Computed values

r2SCAN predicts that Sr3Hf2SnO9 (space group P4/mmm) has a harmonic mean of the directional hole effective masses of 1.366 m0.
r2SCAN gives the calcium tin lead oxide Ca₄SnPbO₈ (space group P2/m) (-1% biaxial strain in the (100) plane) a ΔE vs. the undeformed cell of 2.426 meV atom⁻¹ and an avg. in-plane stress (+ = tension) of -2.654 GPa.
r2SCAN+rVV10 gives the tin tungsten oxide SnWO₅ (space group I4mm) a me* of 1.34 m0.
r2SCAN+D3(BJ) predicts that wurtzite copper(I) iodide has a volume per atom of 26.7 Å3/atom. In the lab, it shows a volume of 28.51 Å³/atom (diffraction).
PBEsol gives Zn5SSe2Te2 (space group Imm2) a volume per atom of 23.8 Å3/atom.
PBEsol gives Hf₂SnSiO₈ (space group I4̄m2) (+3% biaxial strain in the (100) plane) a ΔE vs. the undeformed cell of 22.57 meV atom⁻¹ and an avg. in-plane stress (+ = tension) of 9.703 GPa.
SevenNet-0 (machine-learned potential) predicts that TiTaRu2 (space group Fm-3m) (at 6 GPa) has a volume per atom of 15.0 Å3/atom.
vdW-DF-cx predicts that CuIr (space group P-3m1) has a near-Fermi-level density of states (DOS, window half-width ≈ 0.2 eV) of 0.787 states/eV per atom.